NiAs-type VTe
functional: r2SCAN
volume: 22.9 Å³/atom
measured: volume = 20.61 Å³/atom (diffraction)